SCAN predicts that a sheet of TiPt2S2Se4 (+2% uniaxial strain along a shortest lattice vector, other dimensions held) has a calculated smallest direct gap of 1.092 eV.

GFN1-xTB (tight binding) predicts that rutile TiO$_{2}$ (-1% uniaxial strain along [001]) has a calculated smallest direct gap of 1.513 eV. In experiments on unstrained TiO2 (rutile, P42/mnm), the smallest direct gap is 3.2 eV.

HSE predicts that a sheet of HfSSe has a calculated smallest direct gap of 2.383 eV.

GGA-PBE gives SnPbS$_{2}$ [R3m] a calculated smallest direct gap of 1.558 eV.

LAK predicts that Tl$_{6}$ClBr$_{5}$ [C2/m] has a calculated smallest direct gap of 2.554 eV.

GW (G₀W₀@PBE) predicts that Al$_{3}$PAs$_{2}$ [I$\bar{4}$m2] (+2.4% uniaxial strain along [001]) has a calculated smallest direct gap of 2.539 eV.

r2SCAN+rVV10 gives ZrSe$_{2}$ [P$\bar{3}$m1] (at 3 GPa) a calculated smallest direct gap of 1.097 eV. In experiments on ZrSe2 (P-3m1) at ambient pressure, the smallest direct gap is 1.61 eV.

PW91 gives chalcopyrite AgGaS2 [I-42d] a calculated smallest direct gap of 1.218 eV. Experimentally, it has a band gap of 2.56 eV.

HSE06@PBE gives CdLi$_{2}$GeO$_{4}$ [C2/m] a calculated smallest direct gap of 3.811 eV.

HSE06@PBE gives SnSiO4 [C2] a calculated smallest direct gap of 4.141 eV.

HSE06@PBE gives a 2D sheet of InSe a calculated smallest direct gap of 2.475 eV.

HSE predicts that hexagonal La$_{2}$O$_{3}$ [P$\bar{3}$m1] (-2.4% biaxial strain in the (0001) plane, other dimensions held) has a calculated smallest direct gap of 5.386 eV. As measured, La2O3 (C-form, Ia-3) has an optical gap of 5.6 eV (film, onset of strong absorption, UV absorption edge).